- trigonal B<sub>6</sub>SbP<sub>5</sub> in P31m: r²SCAN average volume per atom 12.6 Å³ per atom
- cubic distrontium silicide in Fm-3m: r²SCAN average lattice thermal conductivity at 300 K 6.862 W/(m·K), κ<sub>l</sub>,avg (300 K, no isotope scattering) 6.918 W/(m·K)
- tetragonal YScAl<sub>2</sub>N<sub>4</sub> in P4/mmm: r²SCAN average volume per atom 11.1 Å³ per atom
- W2Ni4Al3Ge3 in I4/mmm: r²SCAN average volume per atom 13.1 Å³ per atom
- hexagonal VSe (vanadium monoselenide) in P6<sub>3</sub>/mmc, uniaxially strained by +2% along [0001], zero transverse strain: GGA-PBEsol (remark: not the ground state) D(E) averaged from about 0.2 eV below to about 0.2 eV above E<sub>F</sub> 0.977 states/eV per atom, average band velocity magnitude at E<sub>F</sub> 2.278 10⁵ m/s, spin polarization around the Fermi energy 52.22 %, largest local magnetic moment (spin contribution) 1.911 μB, strain energy 2.990 meV atom⁻¹, uniaxial stress (tension positive) 2.845 GPa
- AlLiSe2 in I-42d: CAM-B3LYP theoretical E<sub>g</sub>^dir 6.808 eV [experiment: AlLiSe2 (Pna21): band gap = 3.6 eV (powder, optical band gap)]
- monoclinic GaSbO<sub>4</sub> (gallium antimonate) in C2/m, with the lattice vectors of ScSbO<sub>4</sub>: HSE theoretical band gap E<sub>g</sub> 2.20 eV
- tetragonal LaIrGe<sub>3</sub> in I4mm: GGA-PBEsol average volume per atom 19.6 Å³ per atom
- rhombohedral SnGe<sub>3</sub>SSe<sub>3</sub> in R3m: r²SCAN (remark: doubtful: it relaxed to a cell whose proportions differ from the given one's by over 8%) ΔH<sub>f</sub> -0.21 eV atom⁻¹
- B20 PtAl in P2<sub>1</sub>3: DFT-LDA D(E) averaged from about 0.2 eV below to about 0.2 eV above E<sub>F</sub> 0.208 states/eV per atom
- Ba2SrAg in P4mm: PET-OMAD-S (machine-learned potential) ΔH<sub>f</sub> -0.08 eV atom⁻¹
- hexagonal KNbTe<sub>2</sub> in P-6m2: TASK effective mass of electrons 0.47 m_e
- orthorhombic Zn<sub>6</sub>S<sub>5</sub>Se in Pmm2: r²SCAN lattice constant a 3.843 Å, lattice constant b 11.54 Å, unit cell dimension c 5.431 Å, density ρ 4.356 g/cc, average nearest-neighbor distance 2.342 Å
- antifluorite magnesium silicide, P = 6 GPa: SG4 lowest q = 0 optical phonon frequency ν<sub>opt</sub> (minus sign if imaginary) 292.5 1/cm
- Mg4NiTl in I422: HSE lowest q = 0 optical phonon frequency ν<sub>opt</sub> (minus sign if imaginary) 61.40 1/cm
- tetragonal Rh<sub>2</sub>CuSi in P4/mmm: rev-vdW-DF2 (remark: doubtful: it includes the strain energy of another functional's geometry) ΔH<sub>f</sub> -0.38 eV atom⁻¹